{"formula": "NaTa(BO3)2", "sg": "R-3c, #167", "xc": "HSE06 hybrid DFT", "calculated band gap [eV]": 5.7}
{"formula": "TlIF4", "sg": "Immm, #71", "xc": "HSE06 hybrid DFT", "calculated band gap [eV]": 3.7}
{"formula": "NaZnBi", "sg": "P4/nmm, #129", "xc": "r2SCAN+rVV10", "heat of formation [eV per atom]": -0.3}
{"formula": "PdBi2", "sg": "Fm-3m, #225", "xc": "phonons alone in PBEsol, at 300 K, with spin-orbit coupling", "electron-phonon resistivity at 300 K (SOC included) [uOhm cm]": 22.65, "conduction-electron mean free path at 300 K with spin-orbit effects included [nm]": 9.1}
{"formula": "Cs2AlBS4", "sg": "C2, #5", "xc": "r2SCAN+rVV10", "heat of formation [eV per atom]": -1.3}
{"formula": "sodium tetrafluoroaurate(III)", "sg": "I4/mcm, #140", "experiment": "volume = 13.90 Å³/atom (diffraction)", "xc": "r2SCAN meta-GGA", "average volume per atom [Å³/atom]": 14}
{"formula": "ZrCuSi", "sg": "P4/nmm", "xc": "r2SCAN meta-GGA", "electrical resistivity at 300 K [uOhm cm]": 12}
{"formula": "CaBeC", "sg": "P42/mmc", "xc": "r2SCAN+rVV10", "average volume per atom [Å³/atom]": 15}
{"formula": "NaMgSb", "sg": "F-43m, #216", "experiment": "NaMgSb (P4/nmm): volume = 27.57 Å³/atom (diffraction)", "xc": "r2SCAN meta-GGA", "average volume per atom [Å³/atom]": 27}
{"formula": "YOs2Si2", "sg": "I4/mmm, #139", "xc": "r2SCAN meta-GGA", "mass per unit volume [g/cm³]": 10.46, "decomposition energy ΔE_d (compound minus competing phases) [meV per atom]": -99, "cohesive energy of the solid [eV per atom]": 6.72, "DOS at E_F [per eV per atom]": 0.52}
{"formula": "beta-tellurium(I) iodide", "experiment": "band gap = 0.78 eV (β, single crystal, thermal gap from conductivity, electrical conductivity vs temperature)", "xc": "HSE06 hybrid DFT", "calculated band gap [eV]": 1.3}
{"formula": "NaSrRh4B4", "sg": "F222, #22", "xc": "r2SCAN meta-GGA", "r2SCAN logarithmically averaged phonon energy ħω_log [meV]": 26.4, "electron–phonon coupling constant times mean square phonon energy in r2SCAN [meV²]": 401}
{"formula": "Ga2As2Te5", "sg": "P-3m1", "xc": "r2SCAN+rVV10", "magnetization M [Bohr magnetons per atom]": 0.0}
{"formula": "magnesium difluoride", "sg": "P-31m, #162", "experiment": "MgF2 (P42/mnm): volume = 10.73 Å³/atom (diffraction)", "xc": "r2SCAN meta-GGA", "average volume per atom [Å³/atom]": 11}
{"formula": "Sc3Mg5Cu5Sn8", "sg": "R3m", "xc": "r2SCAN, from the optical spectrum", "Drude plasma frequency [eV]": 3.05}
{"formula": "Sr2GaNbO6", "sg": "I4/m, #87", "xc": "r2SCAN meta-GGA", "heat of formation [eV per atom]": -3.0}
{"formula": "PdTl2", "sg": "I4/mcm, #140", "xc": "r2SCAN+rVV10", "width of the energy window where the principal components of Re ε differ in sign [eV]": 0.00, "chroma C*": 9, "CIE L*": 87, "a* value": 1, "CIELAB yellow-blue coordinate b*": 8, "minimum plasma energy over polarizations [eV]": 4.49}
{"formula": "1T-niobium(IV) selenide", "experiment": "NbSe2 (P63/mmc): plasma energy = 1.21 eV (along c, conductivity sum rule to 8)", "xc": "r2SCAN, from the optical spectrum", "Drude plasma frequency [eV]": 4.00}
{"formula": "CrAsO4", "sg": "Cmmm", "xc": "HSE06 hybrid DFT", "calculated band gap [eV]": 3.1}
{"formula": "LuHgIn", "sg": "P63mc, #186", "xc": "r2SCAN meta-GGA", "calculated band gap [eV]": 0.0}
{"formula": "RbHTe", "sg": "Pmc21, #26", "xc": "a fit to the RPA's screening (on r2SCAN's bands)", "range-separation parameter μ [Å⁻¹]": 1.11}
{"formula": "Sc2AlO3(BO3)", "sg": "C2/m, #12", "xc": "r2SCAN meta-GGA", "calculated band gap [eV]": 4.7}
{"formula": "VRhGe", "sg": "Pnma", "xc": "r2SCAN meta-GGA", "heat of formation [eV per atom]": -0.5}
{"formula": "wurtzite ammonium fluoride", "xc": "BSE on r2SCAN", "X-ray linear dichroism (XLD) at the nitrogen K edge [Mb]": 0.678, "redshift of the first nitrogen K-edge peak from the conduction band onset by the Bethe-Salpeter equation [eV]": 0.7}
{"formula": "BS2", "sg": "Cm", "xc": "r2SCAN with independent particles and HSE06's gap, at long wavelengths", "zero-frequency birefringence at the independent-particle level": 0.657, "static refractive index in the independent-particle approximation": 2.04}
{"formula": "Ca4Rh3H12", "sg": "Im-3m, #229", "xc": "r2SCAN meta-GGA", "minimum over directions of the r2SCAN phonon-limited resistivity ρ at 300 K [uOhm cm]": 3.76, "resistivity anisotropy ρ_max/ρ_min (r2SCAN)": 1, "r2SCAN electron-phonon resistivity at 77 K in the Ziman approximation [uOhm cm]": 0.28, "phonon-limited TCR at 300 K [% per K]": 0.676, "Drude mean free time of electrons at 300 K from the r2SCAN functional [fs]": 57.2, "r2SCAN plasma frequency [eV]": 4.77}
{"formula": "BaHf2Se4", "sg": "P2/m, #10", "xc": "r2SCAN+rVV10, for the best-conducting or the mean polarisation", "lowest plasmon resonance energy (max-conductivity or avg. polarization) [eV]": 1.62}
{"formula": "scandium oxide chloride", "sg": "Pmmn, #59", "xc": "PBE0", "electronic band gap at the PBE0 level [eV]": 6.76}
{"formula": "Th2Ru6C5", "sg": "P4/mbm, #127", "xc": "r2SCAN meta-GGA", "heat of formation [eV per atom]": -0.3}
{"formula": "Na3BiO4", "sg": "P2/c", "xc": "r2SCAN meta-GGA", "shear modulus G [GPa]": 45, "E-modulus [GPa]": 111}
{"formula": "Li2HgSiTe4", "sg": "I-42m, #121", "case": "gap: HSE06, wavelength: 2000, thickness: 500", "xc": "r2SCAN+rVV10 with independent particles and HSE06's gap, where absorption reaches 1 per μm", "threshold energy hν for an absorption coefficient of 1 per micron [eV]": 1.71}
{"formula": "TiNb2Ge2", "sg": "P4/mbm, #127", "xc": "a learned potential, at 300 K with vibrations, on a structure that the potential relaxed and DFT didn't", "V(300 K) from an ML potential including phonons [Å³/atom]": 16.36}